At the DFT-LDA level, Mo2S2SeTe [P3m1, no. 156] (remark: without LO-TO splitting) shows a highest-frequency Γ mode without LO–TO splitting of 438 cm-1.
At the DD-r2SCANH level, Föppl-structure lithium peroxide (+1.5% uniaxial deformation along [1-100], cell otherwise fixed) shows a calculated minimum vertical band gap of 6.626 eV and a median optical transition energy E_med of 15.08 eV. As measured, unstrained LiO (P63/mmc) has an optical gap of 3.0 eV (powder, 295 K, UV/Vis diffuse reflectance).
According to GGA-PBEsol, Ir7Ni3 [C2/m, no. 12] (+2.25% (001) biaxial strain, out-of-plane dimension fixed) has a DOS within ~0.2 eV of E_F of 1.606 states/eV per atom, a spin polarisation in the vicinity of the Fermi level of 1.63 %, a maximum site-projected spin moment of 0.381 μ_B, an E_strain of 29.17 meV atom⁻¹ and a mean in-plane stress (negative in compression) of 15.25 GPa.
According to SevenNet-l3i5 (machine-learned potential), wolframite-type nickel molybdate (under biaxial strain of -2% in the (001) plane) has a cell volume per atom of 11 A^3/atom.